Cu2As2O7 (C2, #5) by SevenNet-l3i5 (machine-learned potential) (remark: not the ground state; without LO-TO splitting) → highest Γ-point phonon frequency 817 cm-1
ordered Sn0.1Si0.9 (I-4m2, #119), +0.5% strain applied along the [001] axis by PBEsol → cell volume per atom 21.3 Å³/atom
Hf2S3O (P21, #4) by HSE06@PBE → calculated E_g 2.29 eV
HfZrTi2O8 (Imm2, #44), (001) biaxial strain, ε = -0.8% by PBEsol → hole effective mass (harmonic mean over directions) 1.964 m₀, strain energy 1.898 meV per atom, mean in-plane stress (negative in compression) -3.059 GPa
Sr2TiSnO6 (I4/m), -1.2% biaxial strain in the (001) plane by optB88-vdW → strain energy 3.224 meV per atom, mean in-plane stress (negative in compression) -3.374 GPa
CoAgCu6 (P4/mmm, #123), (001)-plane biaxial strain: -3%, cell clamped out of plane by PBEsol → density of states N(E) averaged over approximately E_F ± 0.2 eV 0.608 states/eV per atom, spin polarisation of the electronic states near the Fermi level -60.12 %, largest local magnetic moment (spin contribution) 1.256 Bohr magnetons
Mg3SeTe2 (P3m1, #156) by r2SCAN → electron effective mass 0.23 m₀
ordered In2S1.5Te1.5 (C2/m, #12), (100) biaxial strain, ε = -2% by r2SCAN+rVV10 → cell volume per atom 27.3 Å³/atom
cubic BaTiO3 (Pm-3m) by HSE06 → calculated E_g 3.10 eV; vs experimental value: band gap 3.41 eV (thermal gap from high-temperature equilibrium conductivity (above 600 C), conductivity minimum vs PO2)
Si4C3Ge (P3m1, #156) by LDA (remark: doubtful: it includes the strain energy of another functional's geometry) → E_f 0.06 eV atom⁻¹
ZrCoAs (F-43m, #216) by PBE → E_f -0.85 eV atom⁻¹
BaSrHf2O6 (Fm-3m) by PBEsol → lowest zone-centre optic mode frequency (negative when imaginary) -127.4 cm-1
TaNbCN (P3m1), at 5 GPa by PBE → density of states N(E) averaged over approximately E_F ± 0.2 eV 0.392 states/eV per atom, average band velocity magnitude at E_F 4.601 10⁵ m/s
LaSi (Cmcm, #63), keeping the YbSi lattice by r2SCAN → ⟨d_NN⟩ 2.693 angstrom, average distance from the La site to its 7 nearest neighbors 3.038 angstrom
4H-ZnS, (0001) biaxial strain, ε = +1.6% by PBE → strain energy 4.055 meV per atom, mean in-plane stress (negative in compression) 2.240 GPa
MoWS2Se2 (P-6m2, #187), (0001) biaxial strain, ε = -0.75% by PBE+D3(BJ) → electron effective mass 0.48 m₀
ordered AlP0.25As0.75 (Amm2, #38), sheared by +1.8% between the [001] and [010] axes by MACE-MPA-0 (machine-learned potential) (remark: without LO-TO splitting) → highest Γ-point phonon frequency 381 cm-1
Ba3Au2 (R-3, #148), (0001) biaxial strain, ε = -1% by PBEsol → length of lattice vector a 9.848 angstrom, c-axis lattice parameter 19.06 angstrom, crystallographic density D_x 7.525 g/cc, ⟨d_NN⟩ 3.292 angstrom, shortest center-to-vertex distance in the Au coordination polyhedron 3.276 angstrom, largest Au–ligand distance in the first coordination shell 3.635 angstrom
ordered Cd0.5Hg0.5S (P-4m2, #115) by AM05 → calculated E_g 0.40 eV
K4P3I3 (Cm, #8) by PET-OMAD-S (machine-learned potential) → cell volume per atom 44.2 Å³/atom
LuScCl6 (R3, #146) by PET-OMat-S+D3(BJ) (machine-learned potential) → E_f -2.50 eV atom⁻¹
InScN2 (R3m) by r2SCAN → hole effective mass (harmonic mean over directions) 0.931 m₀
Heusler MnRh2Sn (Fm-3m, #225) by WC → density of states N(E) averaged over approximately E_F ± 0.2 eV 0.481 states/eV per atom, average band velocity magnitude at E_F 4.221 10⁵ m/s, spin polarisation of the electronic states near the Fermi level 11.04 %, largest local magnetic moment (spin contribution) 3.735 Bohr magnetons
Cu2CaO2 (I41/amd, #141) by PBE → E_f -1.36 eV atom⁻¹
Cd2Hg2SeTe3 (Cm, #8), sheared by +3.38% between the [100] and [010] axes by HSE06 → calculated E_g 0.23 eV
SnMgO2 (Cm, #8) by SevenNet-0+D3(BJ) (machine-learned potential) → cell volume per atom 17.0 Å³/atom
TiGeO4 (Cmmm), +1% biaxial strain in the (100) plane by B3LYP → calculated E_g 2.98 eV
AgInSn2 (P-6m2), -3% uniaxial strain along [11-20] by PET-OMat-S (machine-learned potential) → strain energy -0.833 meV per atom, uniaxial stress (tension positive) 0.311 GPa
Hf2TaNbC4 (Imma, #74), Imma ordering, 62% unlike pairs by PBEsol → crystallographic density D_x 12.22 g/cc, ⟨d_NN⟩ 2.248 angstrom, length of lattice vector a 6.383 angstrom, b 9.047 angstrom, c-axis lattice parameter 6.389 angstrom
B2 RuAl (Pm-3m, #221) by LDA → crystallographic density D_x 8.214 g/cc, ⟨d_NN⟩ 2.562 angstrom, length of lattice vector a 2.958 angstrom, average distance from the Ru site to its 8 nearest neighbors 2.562 angstrom; vs experimental value: density 7.87 g/cm³ (CsCl type (B2), theoretical density), a = 2.992 Å (diffraction)
2H-WSe2, P = 3 GPa by optB88-vdW → lowest zone-centre optic mode frequency (negative when imaginary) 32.23 cm-1
Ba2ZrTiO6 (Fm-3m, #225), (110) biaxial strain, ε = -1.6% by rigid-ion Morse (force field) → cell volume per atom 13.4 Å³/atom